Simulation summary

When the (11-20) surface of Zn2SSe in P3m1 (3.9 Å film) is calculated with DFT (PBE), the computed bandgap is 2.9 eV.

When the (100) surface plane of Ga₃AsP₂ in Cmc2₁ (film 17.5 angstroms in thickness) is calculated with HSE06@PBE, the computed bandgap is 1.9 eV.

We ran RPBE on a (010)-cut slab of ordered W₀.₅Mo₀.₅Si₂ (film thickness ca. 8 Å, Miller indices {001} referred to the underlying tetragonal lattice) and found that its computed bandgap is 0.0 eV.

When Cd2ZnCl6 in C2/m is calculated with HSE06@PBE, the computed bandgap is 4.9 eV.

We ran DFT-LDA on the (11-20) surface plane of ordered Cd₀.₅Zn₀.₅Te in R3m (film 6.6 angstroms in thickness) and found that its computed bandgap is 1.6 eV.

When KCsPO₃F in Pnma is calculated with DFT-LDA, the computed bandgap is 4.5 eV.

When ordered PbS₀.₅Se₀.₅ in Cm is calculated with WC, the computed bandgap is 0.3 eV. In the lab, PbS0.5Se0.5 (alloy, Fm-3m) shows a band gap of 0.33 eV (300 K).

We ran DFT-LDA on GaCo₂As in P2₁ and found that its computed bandgap is 0.0 eV.

When a 2D sheet of Al₂ZnP₂I₂ is calculated with PBE+D3(BJ), the computed bandgap is 1.8 eV.

When a (001)-cut slab of InSc₂N₃ (approx. thickness: 10 Å, orientation: {110} (parent cubic basis)) is calculated with HSE06 hybrid DFT, the computed bandgap is 1.6 eV.

When SbAsS₃ in Pmn2₁ is calculated with PBE0@PBE, the computed bandgap is 2.1 eV. In experiments on SbAsS3 (amorphous), the optical gap is 1.87 eV (film, 298 K, indirect allowed Tauc fit, after 532 nm laser illumination, optical transmission).

We ran HSE06@PBE on Al3InS6 in R3 and found that its computed bandgap is 3.1 eV.

When a 2D sheet of Bi₃SbTe₆ in Pm (2L) is calculated with HSE06@PBE, the computed bandgap is 0.9 eV.

When the (110) surface of AlN in F-43m (15.5 Å film) is calculated with HSE06 hybrid DFT, the computed bandgap is 4.0 eV. When bulk AlN (zinc blende, F-43m) is measured, the band gap is 5.34 eV (indirect).

When AlVO₃ in R-3 is calculated with DFT (PBEsol), the computed bandgap is 0.0 eV.

We ran DFT (PBEsol) on the (110) surface plane of anatase-type SnO₂ (film 5.7 angstroms in thickness) and found that its computed bandgap is 2.0 eV. Measurements on SnO2 (P42/mnm) find a band gap of 3.7 eV (n-type).

We ran DFT (PBEsol) on the (001) surface of GdScO3 in Pnma (5.4 Å film) and found that its computed bandgap is 2.8 eV.

When β-quartz GeO₂ is calculated with revPBE, the computed bandgap is 3.1 eV. In the lab, GeO2 (rutile, P42/mnm) shows a band gap of 4.68 eV (10 K, optical absorption).

When rock-salt TaC in Fm-3m is calculated with vdW-DF-C09, the computed bandgap is 0.0 eV.

When the (001) surface plane of ReAgO₄ in I4₁/a (film 5.7 angstroms in thickness) is calculated with HSE06@PBE, the computed bandgap is 3.7 eV.

When K₃TeH in Pm-3m is calculated with LDA (VWN), the computed bandgap is 2.8 eV.

We ran DFT (PBEsol) on TiZr₂HfSO₇ in C2 and found that its computed bandgap is 1.9 eV.

We ran HSEsol on the (10-10) surface plane of wurtzite InN in P6₃mc (film 6.1 angstroms in thickness) and found that its computed bandgap is 1.4 eV. Measurements on bulk InN (P63mc) find a band gap of 0.7 eV (300 K, direct).

When NiAgAl3 in P3m1 is calculated with r2SCAN meta-GGA, the computed bandgap is 0.0 eV.